First-principles data

With GGA-PBEsol, we obtain for Ag2Al (space group Pmmn) (biaxial ε∥ = -0.5%, (001) plane) a density of states within about 0.2 eV of the Fermi energy of 0.314 states/eV per atom, an elastic strain energy of 0.349 meV/atom and a mean biaxial stress (tension positive) of -0.784 GPa. With GGA-PBEsol, we obtain for RuCoCuAl (space group P4mm) (+4.5% [001]/[110] shear strain) a mean distance to the closest neighbouring atom of 2.422 Å, a shortest Cu–neighbor distance in the first coordination shell of 2.390 Å and a maximum distance from Cu to its first-shell neighbors of 3.005 Å. Calculations on CoRu5Sn6 (space group C2/m) (+1.2% biaxial strain in the (001) plane) with HSE06 hybrid DFT (remark: doubtful: the cell isn't fully relaxed) yield a computed Eg of 0.0 eV. Calculations on Ti3NbFe2 (space group P4/mmm) with HISS yield a computed Eg of 0.0 eV. Calculations on AgRa2ReO6 (space group Fm-3m) with GGA-PBEsol (remark: without LO-TO splitting) yield an ω_max(Γ) of 798 cm^-1. Calculations on fluorite-type GeO2 with SevenNet-l3i5 (machine-learned potential) yield a volume of 10 Å3/atom. Experimentally, GeO2 (P42/mnm) has a volume of 9.22 Å³/atom (diffraction). Calculations on Hg2Cd6S7Se (space group P3m1) with SevenNet-0 (machine-learned potential) yield a Hill shear modulus of 12.51 GPa, a Hill-averaged Young's modulus of 34.57 GPa, a C11 of 65.42 GPa, a C12 of 42.88 GPa, a C13 of 35.37 GPa and a C33 of 78.37 GPa. With HSE06 hybrid DFT, we obtain for La5Si4 (space group C2/m) (remark: doubtful: it includes the strain energy of another functional's geometry) a ΔEf of -0.8 eV atom⁻¹.